DFT results

When AlB2-type niobium diboride (P6/mmm, #191) is calculated with HSE06, the formation energy from the elements is -0.81 eV/atom. Experimentally, it has a formation enthalpy of -251.2 kJ/mol (298 K).
When L21 Rh$_{2}$CuSn is calculated with optB86b-vdW, the formation energy from the elements is -0.34 eV/atom.
We ran optB88-vdW on Re2C (P63/mmc) and found that its volume per atom is 11.7 A^3/atom.
We ran HSEsol on Fe2MnSi (Fm-3m) and found that its formation energy from the elements is -0.02 eV/atom.
We ran rev-vdW-DF2 on α-caesium chloride (Pm-3m, #221) and found that its calculated lowest direct bandgap is 5.23 eV. When it is measured, the band gap is 8.3 eV.
We ran HSE06+D3 on BiVO$_{2}$(SeO$_{3}$)$_{2}$ (P2$_{1}$/c, #14) and found that its calculated lowest direct bandgap is 3.85 eV.
When monoclinic hafnium dioxide is calculated with HSE06, the calculated lowest direct bandgap is 5.76 eV. When HfO2 (P21/c) is measured, the smallest direct gap is 5.61 eV (monoclinic, powder, 300 K, diffuse reflectance).
We ran OFR2 on B11 TiAu and found that its volume per atom is 16.5 A^3/atom. Measurements on TiAu (Pm-3m) find a volume of 17.23 Å³/atom (diffraction).
We ran optB88-vdW on Cu3Au-type PdCu$_{3}$ and found that its lattice parameter a is 3.718 Å. When PdCu3 (Pm-3m) is measured, a = 3.7 Å (L1_2 (AuCu3 type), composition approximate).
We ran optB88-vdW on TiMn$_{2}$ Laves phase and found that its spin moment of titanium is 0.00 μB and its spin moment of manganese is 0.00 μB.
We ran HSE06 on zinc-blende gallium(III) antimonide and found that its lattice parameter a is 6.140 Å. Experiment gives it a = 6.105 Å (zincblende).
When CuF (F-43m) is calculated with PBE, the magnetic moment is 0.04 μ_B/atom.
When intermetallic YAu$_{3}$ (Pmmn, #59) (based on the r2SCAN crystal structure) is calculated with RPA, the formation energy from the elements is -0.73 eV/atom.
We ran vdW-DF-cx on MgB$_{4}$ (magnesium tetraboride) (Pnma, #62) and found that its volume per atom is 8.9 A^3/atom. When MgB4 (Pnma) is measured, the volume is 9.04 Å³/atom (diffraction).
When stannite-type copper cobalt tin sulphide (based on the r2SCAN crystal structure) is calculated with HISS, the calculated band gap E$_{g}$ is 2.00 eV.
When olivine-type lithium nickel phosphate is calculated with LAK (remark: in its own antiferromagnetic order), the magnetic moment is 0.00 μ_B/atom.